AsGeK (space group P63mc)
functional: PET-OMAD-S (machine-learned potential)
bulk modulus B: 33 GPa

rock-salt RbH (space group Fm-3m)
functional: r2SCAN
bulk modulus B: 12 GPa
experimental value: bulk modulus = 10 GPa (powder, high-pressure X-ray diffraction)

ordered Sn0.5Si2.5C (space group Amm2)
functional: GFN1-xTB (tight binding)
remark: doubtful: it relaxed to a cell whose proportions differ from the given one's by over 8%
bulk modulus B: 133 GPa

S2Se2Te2Zr3 (space group P3m1)
functional: rVV10
bulk modulus B: 33 GPa